Simulation summary

| formula | symmetry | system | method | remark | result | experimental value |
|---|---|---|---|---|---|---|
| cubic perovskite rubidium magnesium fluoride | Pm-3m | - | GW (G0W0 from PBE) | - | calculated bandgap energy 11.23 eV | - |
| ordered Mg0.25Cd0.25Zn0.5O | Pm | uniaxial [001] strain of +2% | HSE06@PBE | - | calculated bandgap energy 2.37 eV | - |
| ordered Hf0.5Zr0.25Ti0.25O2 | P-42m | -1.2% biaxial strain parallel to (001) | PBEsol | - | E_strained − E_unstrained 4.837 meV atom⁻¹; average in-plane stress (tensile positive) -5.873 GPa | - |
| SrCd3F8 | Pm-3m | at 6 GPa | PBEsol | - | lowest Γ-point phonon frequency excluding acoustic modes (imaginary reported as negative) 109.1 cm^-1; mean high-frequency relative permittivity 2.709; direction-averaged n(0) 1.646; n_e − n_o 0.000 | - |
| TiPb2NbO6 | Pmm2 | - | r2SCAN | - | mean atomic volume 12.9 Å3/atom | - |
| NbP (niobium phosphide) | P-6m2 | biaxially strained by -2.25% in the (10-10) plane, cell otherwise fixed | PET-OMAD-S (machine-learned potential) | - | lowest Γ-point phonon frequency excluding acoustic modes (imaginary reported as negative) 391.9 cm^-1 | - |
| Ta6BSi2 | P-62m | - | revPBE | - | mean density of states in a window of roughly ±0.2 eV centred on E_F 1.002 states/eV per atom | - |
| Ag3Cu3Sn2 | Pm | -3% biaxial strain parallel to (001) | PBE | - | mean density of states in a window of roughly ±0.2 eV centred on E_F 0.255 states/eV per atom | - |
| TiGe | F-43m | - | LDA | - | mean atomic volume 23.1 Å3/atom | - |
| ordered RuGe0.75Si0.25 | R3 | - | GW (G0W0 from PBE) | doubtful: the step to a band edge, which was taken from another method's bands, may not hold here | calculated direct band gap 0.364 eV | - |
| 3R-copper aluminum oxide | - | - | PBE | without LO-TO splitting | ω_max(Γ) 731 cm^-1 | highest zone-centre phonon = 767.2 cm⁻¹ (rhombohedral delafossite, Raman spectroscopy) |
| ordered Sn0.25Ge0.5Si0.25O2 | Imm2 | - | MACE-MPA-0 (machine-learned potential) | - | maximum zone-centre phonon frequency ω_max of the modelled cell 824.1 cm^-1; total energy with respect to the Cmmm-ordered phase 7.682 meV atom⁻¹ | - |
| TiO2 | P3121 | -0.75% uniaxial strain along [0001] | GFN1-xTB (tight binding) | - | mean atomic volume 17.0 Å3/atom | unstrained TiO2 (P42/mnm): volume = 10.41 Å³/atom (diffraction) |
| MgPb | P4/mmm | +2.4% biaxial strain parallel to (001) | PBE+D3(BJ) | doubtful | E_strained − E_unstrained 3.189 meV atom⁻¹ | - |
| LiCuBr2 | P-4m2 | -1.5% biaxial strain parallel to (001) | PBE+D3(BJ) | without LO-TO splitting | ω_max(Γ) 347 cm^-1 | - |
| CaF2 (calcium fluoride) | Fm-3m | +1% biaxial strain parallel to (001) | PET-OMat-S+D3(BJ) (machine-learned potential) | - | E_strained − E_unstrained 1.512 meV atom⁻¹; average in-plane stress (tensile positive) 1.749 GPa | - |
| NaFeN | P63mc | +1% biaxial strain parallel to (10-10) | PET-OMat-S+D3(BJ) (machine-learned potential) | - | E_strained − E_unstrained 1.238 meV atom⁻¹; average in-plane stress (tensile positive) 1.425 GPa | - |
| Ti3Ta3Ru4Cu2 | P-3m1 | - | PBE | - | mean atomic volume 15.2 Å3/atom | - |
| rammelsbergite (nickel diarsenide) | Pnnm | +1.6% biaxial strain parallel to (001) | SCAN | - | mean density of states in a window of roughly ±0.2 eV centred on E_F 0.385 states/eV per atom | - |
| HfTi3O8 | Cm | -2.25% biaxial strain in the (001) plane, other dimensions held | PBE | doubtful | E_strained − E_unstrained 17.97 meV atom⁻¹ | - |
| ZnO | F-43m | - | GW (G0W0 from PBE) | - | calculated direct band gap 1.812 eV | band gap = 3.27 eV (zinc blende) |
| Zr6GaSn | P-6m2 | - | PET-OMat-S (machine-learned potential) | - | mean atomic volume 21.6 Å3/atom | - |
| hcp magnesium | P63/mmc | biaxially strained by +2% in the (0001) plane, cell otherwise fixed | PBE | - | calculated bandgap energy 0.00 eV | unstrained Mg (hex, P63/mmc): band gap = 0 eV (a metal, no gap) |
| Pb4Sn2Nb2O13 | Imm2 | - | MACE-MPA-0 (machine-learned potential) | - | mean atomic volume 15.0 Å3/atom | - |